First-principles data

vdW-DF2 run on Cr (space group Im-3m) finished: lattice constant a = 2.918 Å; vs observed: a = 2.88 Å
PBE run on shandite Co3Sn2S2 finished: lattice constant a = 5.391 Å, unit-cell edge length c = 13.165 Å; vs observed: a = 5.361 Å (rhombohedral, 180 K)
rev-vdW-DF2 run on lanthanum copper oxysulfide (space group P4/nmm, no. 129) finished: lattice constant a = 3.975 Å, unit-cell edge length c = 8.450 Å; vs observed: a = 3.999, c = 8.53 Å (X-ray diffraction)
RPBE run on TaMn2 (space group P63/mmc) finished: lattice constant a = 4.849 Å, unit-cell edge length c = 7.988 Å; vs observed: a = 4.852, c = 7.911 Å (MgZn2 type (C14))
r²SCANh run on potassium hexaboride (space group Pm-3m, no. 221) finished: lattice constant a = 4.206 Å; vs observed: a = 4.232 Å
HSEsol run on niobium tin carbide MAX phase finished: lattice constant a = 3.225 Å, unit-cell edge length c = 13.623 Å; vs observed: a = 3.24, c = 13.8 Å (MAX phase)
revPBE run on Pb2NbO2(SeO3)2Cl (space group P2_1, no. 4) (remark: it relaxed far from the starting structure) finished: lattice constant a = 9.337 Å, unit cell dimension b = 5.575 Å, unit-cell edge length c = 11.199 Å, unit cell parameter beta = 113.72 °
revPBE run on Ba2SmInSe5 (space group Cmc2_1, no. 36) finished: lattice constant a = 4.367 Å, unit cell dimension b = 19.588 Å, unit-cell edge length c = 13.637 Å; vs observed: a = 4.287, b = 18.805, c = 13.25 Å (153 K, diffraction, on the paper's own axes)
HSE06+D3 run on thorium oxytelluride (space group P4/nmm, no. 129) finished: lattice constant a = 4.083 Å, unit-cell edge length c = 7.414 Å; vs observed: a = 4.118, c = 7.549 Å (PbFCl type)
PBE0 run on LaIn3 (space group Pm-3m, no. 221) finished: lattice constant a = 4.760 Å; vs observed: a = 4.732 Å
BLYP run on antiperovskite MgNi3C finished: lattice constant a = 3.867 Å; vs observed: a = 3.811 Å (cubic antiperovskite)
r²SCAN run on manganese(II,III) oxide (space group I4_1/amd, no. 141) finished: lattice constant a = 5.748 Å, unit-cell edge length c = 9.431 Å; vs observed: a = 5.762, c = 9.439 Å (tetragonal)